DFT results

ordered CdSe₀.₅Te₀.₅ [R3m], substitutional Sb on the Se site (Sb_Se), 1 out of 7; GGA-PBEsol (remark: doubtful: the moment doesn't fit the electron count, so bands are partly filled on this k-mesh); net spin moment of the cell: 0.777 μB; largest spin moment on one atom: 0.117 μB
ordered Hf₀.₅Ti₀.₅O₂ [Pmma], (100) face, 5.9 Å thick film; PET-OMAD-S (machine-learned potential); surface energy: 0.93 J/m²
TiSi [Cmmm], (010) surface, 6.2 Å film; GGA-PBE; density of states within about 0.2 eV of the Fermi level: 0.720 states/eV per atom
WC-type NbN [P-6m2], (11-20) surface, 4.4 Å film; PET-OMat-S (machine-learned potential); surface energy: 2.65 J/m²
BaSrZnWO₆ [F4̄3m]; LDA (VWN); theoretical band gap: 2.88 eV; vs experiment: BaSrZnWO6 (Fm-3m): band gap = 3.5 eV (powder, 295 K, diffuse reflectance)
Fe₂CoPd [P4/mmm]; r²SCAN; theoretical band gap: 0.00 eV
Mo [Im-3m], (110) surface, 17.6 Å film; revPBE; work function: 4.43 eV; vs experiment: work function = 4.95 eV ((110) face)
Li₁₆BC₁₅ [Fmm2]; PBE0@PBE; theoretical gap between filled and empty levels: 2.864 eV; largest spin moment on one atom: 0.137 μB